formula & symmetry & system & theory & result & measured \\
\hline
LiCdAlF6 (lithium cadmium aluminum fluoride) & P6_322 & - & vdW-DF-cx & theoretical density 4.15 g/cm³; decomposition energy (negative if stable) 14 meV/atom & - \\
Sn3Sb2SeI4 & R3m & - & r²SCAN+rVV10 & atomic volume 36 Å³ per atom & - \\
LiCu6O8F & R3m & - & r2SCAN & largest atomic magnetic moment 0.23 μ_B; magnetisation μ0M 0.13 T; magnitude of the spin polarisation P at the Fermi energy 86 %; magnetic energy difference ΔE = E_other − EFM (lowest-energy other order) 6.1 meV per magnetic atom & - \\
BaLa3SbTe3 & R3m & - & r²SCAN+rVV10 & total magnetic moment per atom 0.0 μB/atom & - \\
MgTaF7 (magnesium tantalum fluoride) & Imma & (001)-oriented surface & r²SCAN+rVV10 & surface energy γ 0.4 J/m² & - \\
rock-salt SnSe & Fm-3m & - & r²SCAN+rVV10 & bulk modulus B 56 GPa & SnSe (alpha-SnSe, GeS type, orthorhombic Pnma): bulk modulus 31.1 GPa (synchrotron powder XRD in DAC) \\
Rh-Zn-Al compound Rh2ZnAl & Fm-3m & (110)-oriented surface & r2SCAN & workfunction 4.8 eV & - \\
Mn2Co3Ge (manganese cobalt germanide) & Cmmm & (010)-oriented surface & r2SCAN & Ead of H using r²SCAN -0.90 eV; ΔE_CO* (r2SCAN) -2.07 eV; difference in adsorption energy (H minus CO) at the r2SCAN level 1.17 eV & - \\
Ca2Ta4C5 (calcium tantalum carbide) & P-3m1 & - & r2SCAN & theoretical density 9.53 g/cm³; decomposition energy (negative if stable) 82 meV/atom; E_coh 7.20 eV/atom; Fermi-level density of states 0.41 per eV per atom & - \\
BiMo2O7 & P2/c & - & r2SCAN & bulk modulus B 80 GPa & - \\
Al4Si3O12 & P-1 & - & r2SCAN & shear modulus of elasticity 131 GPa; Young's modulus of elasticity 319 GPa & - \\
NiPtGe (nickel platinum germanide) & P4/nmm & - & r2SCAN & total magnetic moment per atom 0.0 μB/atom & - \\
Mn-Co-Pt-Sn compound MnCoPtSn & F-43m & - & r2SCAN & bulk modulus B 163 GPa & - \\
NiCuBi2 & P-3m1 & (01-12) surface, no spin & r2SCAN & surface energy γ 0.7 J/m² & - \\
BiGaHf2Ti4O16 & P-1 & - & r²SCAN+rVV10 & bulk modulus B 188 GPa & - \\
BiBO3 & Cc & - & r2SCAN & shear modulus of elasticity 39 GPa; Young's modulus of elasticity 100 GPa & - \\
SrTaN2 (strontium tantalum nitride) & P2_1/m & - & r²SCAN+rVV10 & atomic volume 15 Å³ per atom & - \\
LiBaSr2CuSc2O5Te2 & I-4m2 & - & DD-RSH-CAM with spin-orbit coupling & computed bandgap difference (lowest direct − fundamental, DD-RSH-CAM) 0.10 eV & - \\
Cu2NS4 & P2/m & - & r²SCAN+rVV10 & formation enthalpy -0.1 eV/atom & - \\
Er-Sc-Ni compound ErScNi & P-62m & (30-32)-oriented surface, treated as non-magnetic & r2SCAN & workfunction 3.2 eV & - \\
Ba3GaSe5 (barium gallium selenide) & P-1 & (010)-oriented surface, slab: large & the study of adsorption in HSE06+D4 (starting from r²SCAN+rVV10's structures) & adsorption energy ΔE_H calculated with HSE06+D4 0.76 eV & - \\
alpha-MoTe2 & - & - & r²SCAN+D4 & energy barrier for interlayer sliding 3.28 meV/Å^2; interlayer slip barrier (harder-to-shear interface if there are two) 3.28 meV/Å^2 & - \\
AlB2-type YB2 & P6/mmm & - & r²SCAN+rVV10 & theoretical density 5.06 g/cm³; decomposition energy (negative if stable) -20 meV/atom; E_coh 6.30 eV/atom; Fermi-level density of states 0.29 per eV per atom & density 5.05 g/cm³ (AlB2 type, calculated from lattice parameters) \\
CdZnMn2Te4 (cadmium zinc manganese telluride) & I-42m & - & r²SCAN+rVV10 & shear modulus of elasticity 15 GPa; Young's modulus of elasticity 40 GPa & - \\